DFT results

| Crystal | Symmetry | Case | Method | Remark | Result | lab value |
|---|---|---|---|---|---|---|
| Ti3C2Ge MAX phase | - | - | r2SCAN | - | electrical resistivity at 300 K 16.9 micro-ohm cm | resistivity 26 μΩ cm (295 K) |
| CaMg5Se6 | C2/m | at 2 GPa | DD-RSH-CAM | - | computed bandgap energy 3.49 eV | - |
| CdRuF6 | R-3 | - | r2SCAN | doubtful: two programs disagree under PBEsol | average volume per atom 13.9 A^3/atom | - |
| NiSiO3 | R-3 | - | HSE06 | - | formation energy -2.26 eV/atom | - |
| HfIrCo4 | F-43m | - | TM | - | net spin moment 1.05 μB per atom | - |
| 3C-SiC | - | +2.25% shear strain between [110] and [001] | Tersoff (force field) | - | ΔE vs. the undeformed cell 3.400 meV/atom; τ 4.934 GPa | - |
| HfZr3O8 | P1 | - | vdW-DF | doubtful: it includes the strain energy of another functional's geometry | formation energy referenced to the P21/c phases of HfO2 and ZrO2 0.571 meV/atom | - |
| Ag2Cu | I4/mmm | - | r2SCAN | - | basal-plane ρe-ph at 300 K 2.523 micro-ohm cm; phonon resistivity ρph parallel to c at T = 300 K 2.453 micro-ohm cm; electron-phonon coupling strength λ 0.175; electron mean free path (EMFP) at 300 K 34.36 nm | - |
| Al2AuCu9 | P-3m1 | - | r2SCAN | - | average volume per atom 12.5 A^3/atom | - |
| SnGeO4 | Cmmm | - | PBEsol | - | bulk modulus K 210 GPa | - |
| Sr3CaO4 | Pm-3m | - | HSE06 | - | average volume per atom 16.4 A^3/atom | - |
| Y5Si2O12 | C2/m | - | r2SCAN | - | electronic DOS in a window of about ±0.4 eV centered on the Fermi energy 0.521 states/eV per atom | - |